Task: estimate the HSE06 result for HgSiSe in P3m1.
Answer: density of states within about 0.2 eV of the Fermi level 0.235 states/eV per atom and mean Fermi velocity 9.483 10⁵ m/s

Q: What does PBEsol give for CrNb2AlC3 in R3m?
A: The density of states within about 0.2 eV of the Fermi level is 0.423 states/eV per atom.

Q: What does PBEsol give for VWZn in P3m1 (biaxial ε∥ = +2%, (11-20) plane)?
A: The density of states within about 0.2 eV of the Fermi level is 0.825 states/eV per atom, the mean Fermi velocity is 2.914 10⁵ m/s, the energy relative to the unstrained cell is 12.75 meV/atom and the mean in-plane stress, positive in tension is 6.757 GPa.

Q: What does LDA give for TaN in P63/mmc?
A: The density of states within about 0.2 eV of the Fermi level is 0.463 states/eV per atom.

Task: estimate the PBEsol result for Ti3Se4 in C2/m (sheared by +3.6% between the [010] and [001] axes).
Answer: density of states within about 0.2 eV of the Fermi level 0.849 states/eV per atom, spin polarisation near the Fermi level 5.98 %, energy relative to the unstrained cell 3.837 meV/atom and shear stress 1.815 GPa

Q: What does TM give for Rh3IrAl4 in P4/mmm (biaxial ε∥ = -1%, (110) plane)?
A: The density of states within about 0.2 eV of the Fermi level is 0.271 states/eV per atom.

Task: estimate the MS-PBEl result for YCuO3 in R-3c (-0.8% biaxial strain in the (0001) plane).
Answer: density of states within about 0.2 eV of the Fermi level 0.218 states/eV per atom

Task: estimate the PBEsol result for Cu2ZnPbS2Se2 in P1.
Answer: density of states within about 0.2 eV of the Fermi level 0.296 states/eV per atom

Q: What does r²SCAN give for ScNiBi2 in P4/nmm?
A: The density of states within about 0.2 eV of the Fermi level is 0.587 states/eV per atom.

Task: estimate the r²SCAN result for Pt2Co3In3 in P-62m.
Answer: density of states within about 0.2 eV of the Fermi level 0.519 states/eV per atom, spin polarisation near the Fermi level -15.99 % and largest spin moment on one atom 1.782 μB

Task: estimate the WC result for Sc6ZrTiO2 in Cm (on the lattice of Sc6HfZrO2).
Answer: density of states within about 0.2 eV of the Fermi level 1.228 states/eV per atom

Q: What does MS2 give for CaCu4P2 in R-3m?
A: The density of states within about 0.2 eV of the Fermi level is 0.203 states/eV per atom.

Task: estimate the v2-sregTM result for Ta2Cr in I4/mmm (+1% uniaxial strain along [110], other dimensions held).
Answer: density of states within about 0.2 eV of the Fermi level 1.168 states/eV per atom and mean Fermi velocity 3.670 10⁵ m/s

Task: estimate the optB88-vdW result for Mg5PdIn2 in I4/mmm (biaxial ε∥ = -1%, (001) plane) (remark: doubtful).
Answer: density of states within about 0.2 eV of the Fermi level 0.324 states/eV per atom

Task: estimate the rMS-RPBEl result for post-perovskite iron(III) oxide in Cmcm (biaxial ε∥ = -2.4%, (001) plane).
Answer: density of states within about 0.2 eV of the Fermi level 0.474 states/eV per atom, spin polarisation near the Fermi level 28.17 % and largest spin moment on one atom 4.015 μB
Experiment gives unstrained Fe2O3 (α, corundum, R-3c) an ordered moment of 5 μB (for Fe, approximate, neutron diffraction).

Task: estimate the HSE06 result for Y4SeO2 in R-3m (+1% biaxial strain parallel to (11-20), zero out-of-plane strain).
Answer: density of states within about 0.2 eV of the Fermi level 0.319 states/eV per atom, energy relative to the unstrained cell 2.579 meV/atom and mean in-plane stress, positive in tension 2.053 GPa

Task: estimate the HSE06+D3(BJ) result for SnSeTe in Immm (under an applied pressure of 4.5 GPa).
Answer: density of states within about 0.2 eV of the Fermi level 0.086 states/eV per atom

Q: What does LDA give for perovskite strontium ferrate(IV)?
A: The density of states within about 0.2 eV of the Fermi level is 0.241 states/eV per atom, the spin polarisation near the Fermi level is -34.09 % and the largest spin moment on one atom is 2.583 μB.
As measured, SrFeO3 (Pm-3m) has an ordered moment of 2.96 μB (cubic perovskite, single crystal, for Fe, 2 K, single-crystal neutron diffraction).

Q: What does HSE06 give for Ti2In3 in P4/m?
A: The density of states within about 0.2 eV of the Fermi level is 0.440 states/eV per atom, the shear modulus (Hill average) is 54.36 GPa, the Young's modulus (Hill average) is 137.6 GPa, the elastic constant C11 is 162.4 GPa, the elastic constant C12 is 70.17 GPa and the elastic constant C13 is 67.02 GPa.

Task: estimate the r²SCAN result for Hf4B2GeZn in P-6m2.
Answer: density of states within about 0.2 eV of the Fermi level 0.542 states/eV per atom

Task: estimate the PBEsol result for LuNiAl2 in Cmcm.
Answer: density of states within about 0.2 eV of the Fermi level 0.434 states/eV per atom

Q: What does vdW-DF give for Ta2Se in P4/nmm (-3% biaxial strain parallel to (001), zero out-of-plane strain)?
A: The density of states within about 0.2 eV of the Fermi level is 0.668 states/eV per atom.

Q: What does r²SCAN give for Ca2Ni2O5 in P4/mmm?
A: The density of states within about 0.2 eV of the Fermi level is 0.409 states/eV per atom.

Q: What does vdW-DF-cx give for ZrIr2Au in P4/mmm?
A: The density of states within about 0.2 eV of the Fermi level is 0.754 states/eV per atom, the mean Fermi velocity is 3.419 10⁵ m/s, the shear modulus (Hill average) is 122.0 GPa, the Young's modulus (Hill average) is 316.2 GPa, the elastic constant C11 is 373.8 GPa and the elastic constant C12 is 185.3 GPa.